DFT results

In experiments on C2H6N10O2 (P-1), a = 4.75, b = 5.893, c = 6.704 Å (single crystal, 153.15 K, single-crystal X-ray diffraction, on the paper's own axes).
Task: estimate the r2SCAN+D3(BJ) result for C<sub>2</sub>H<sub>6</sub>N<sub>10</sub>O<sub>2</sub> (P-1).
Answer: lattice parameter along the a axis 4.758 angstrom, unit-cell edge length b 5.849 angstrom, lattice parameter c 6.714 angstrom, D<sub>calc</sub> 1.931 g/cm^3, ⟨d<sub>NN</sub>⟩ 1.210 angstrom and shortest H nearest-neighbour distance 1.047 angstrom

Task: estimate the DFT (PBEsol) result for Na2SnH5F (I4mm).
Answer: density of electronic states g(E) within roughly 0.2 eV on either side of the Fermi level 0.017 states/eV per atom

Task: estimate the HSE06 hybrid DFT result for Ag2CdGeSSe3 (P1).
Answer: D<sub>calc</sub> 5.398 g/cm^3, ⟨d<sub>NN</sub>⟩ 2.426 angstrom, lattice parameter along the a axis 7.315 angstrom, unit-cell edge length b 7.352 angstrom and lattice parameter c 8.244 angstrom

Q: What does PBEsol+DMFT give for RuSrTeO<sub>6</sub> (P312) (ε<sub>biax</sub> = -2.25% in the (0001) plane)?
A: The largest long-lived d-shell local moment in the paramagnetic state is 1.711 μB and the largest equal-time local magnetic moment of any d shell is 2.062 μB.

Task: estimate the LDA+U result for Ba2TiPbO6 (P4/mmm).
Answer: calculated E<sub>g</sub> (direct) 0.440 eV

Task: estimate the r2SCAN+rVV10 result for Fe2Pt5Zn (I4/mmm) (spins ferromagnetic).
Answer: ΔH<sub>f</sub> -0.36 eV atom⁻¹

As measured, NbO2 (I41/a) at ambient pressure has a volume of 11.59 Å³/atom (diffraction).
Q: What does r2SCAN meta-GGA give for alpha-niobium dioxide (under 1.5 GPa pressure)?
A: The cell volume per atom is 11.7 Å³ per atom.

Q: What does GW (G0W0@r2SCAN) give for FeSr<sub>2</sub>AsO<sub>6</sub> (I4/m) (opposite spins on successive (001) layers) (remark: doubtful: differences from other cells or methods may come from unequal k-meshes, smearings or other settings)?
A: The onset of the high-absorption region (α ≥ 10/μm) is 3.811 eV, the reflectance R at λ = 589 nm is 16.59 %, the RI at 589 nm is 2.375, the RI at 193 nm is 1.569 and the absorption index k at 193 nm is 0.804.

Task: estimate the HSE06 hybrid DFT result for a free-standing 2D crystal of potassium oxide (K<sub>2</sub>O).
Answer: E<sub>vac</sub> − E<sub>CBM</sub> 1.11 eV

Task: estimate the DFT (PBEsol) result for cadmium orthosilicate (Cd<sub>2</sub>SiO<sub>4</sub>) (Pbam).
Answer: cell volume per atom 10.8 Å³ per atom

Q: What does PET-OMat-S (machine-learned potential) give for Ni<sub>3</sub>IrGe<sub>2</sub> (P3m1)?
A: The cell volume per atom is 12.8 Å³ per atom.

Q: What does r2SCAN meta-GGA give for CrTi<sub>5</sub> (Cmmm)?
A: The longest center-to-vertex distance in the Ti coordination polyhedron is 3.388 angstrom.